C20H14N4 (P-1): calculated and measured properties

Volume. Calculations give 9.898 Å³/atom with HSE06+D3, 9.325 Å³/atom with PET-OMAD-S+D3(BJ) (machine-learned potential), 9.54 Å³/atom with r²SCAN+rVV10 and 9.617 Å³/atom with r²SCAN+D3(BJ). In the lab it is 10.10 Å³/atom (150 K, diffraction).